ordered PbS0.6Te0.4 [R-3m] by LDA => directional harmonic mean hole mass ⟨1/mh*⟩⁻¹ 0.112 m₀
ordered Sb2Se1.5Te0.5S [Cm] by PBE+D3(BJ) => directional harmonic mean hole mass ⟨1/mh*⟩⁻¹ 0.223 m₀, Sb4Se3Te3–Sb4Se3S3 mixing energy (P-1 endmembers as reference) -13.88 meV atom⁻¹
Si6CGe5 [Cm], Al substitutional on Si (AlSi) (site 3 of 6), 1 in 18 by PBEsol => DOS near EF (about ±0.4 eV) 0.116 states/eV per atom
RuIr(11-20) surface [P-6m2], 8.1 Å film by PBE => DOS near EF (about ±0.2 eV) 1.526 states/eV per atom
α-copper(I) tetrachloroaluminate, neutral interstitial Cu (Cu_i), 24-atom cell by PBEsol (remark: doubtful: the moment doesn't fit the electron count, so bands are partly filled on this k-mesh) => net spin magnetisation per cell 0.786 μ_B, maximum site-projected spin moment 0.129 μ_B
CdSe, (10-10) film, about 8 Å thick, with S for the outermost Se by SCAN => E_vac − E_CBM 4.42 eV
AgAlTe2 [Pm], Cd substituting for Ag (site 2 of 4), 1 in 8 by PBE (remark: doubtful: it includes the strain energy of another functional's geometry) => substitution energy -0.49 eV
MgAl, (11-20) slab, about 9 Å thick ({110} on the underlying cubic axes) by PBE => DOS near EF (about ±0.2 eV) 0.413 states/eV per atom
Pb4Al2TaNbO12 [I4/mmm] by PBEsol => directional harmonic mean hole mass ⟨1/mh*⟩⁻¹ 0.451 m₀, Pb2AlTaO6–Pb2AlNbO6 mixing energy (P4/mmm endmembers as reference) 0.128 meV atom⁻¹
diamond cubic silicon(1 1 1) surface [Fd-3m], 9.4 Å film, hydrogen-capped by HSE06 => calculated min. direct gap 2.544 eV; vs experiment: bulk Si (diamond, Fd-3m): smallest direct gap = 3.4 eV (approximate)
PdAu(11-20) surface [R-3m], 8.5 Å film by r2SCAN => vacuum work function 5.04 eV
In2SeS, neutral Se vacancy in a sheet, 36-atom cell by PBE (remark: doubtful) => E_vac − E_VBM 5.83 eV
HfTiN2 [P4/nmm], (100) surface, 7.8 Å film by PET-OMAD-S (machine-learned potential) => surface energy per unit area 2.79 J m-2
Pb2SeS [P4/mmm] by GW (G0W0 from PBE) => calculated band gap Eg 0.46 eV; vs experiment: PbS0.5Se0.5 (alloy, Fm-3m): band gap = 0.33 eV (300 K)
Ga6N5P [Cm], neutral N vacancy (site 2 of 5), 24-atom cell, from the pure elements by r2SCAN => energy of formation 3.20 eV
Ca3GeO [Imma] by PBE+D3(BJ) => V/N 21.0 Å³ per atom; vs experiment: Ca3GeO (Pm-3m): volume = 21.14 Å³/atom (diffraction)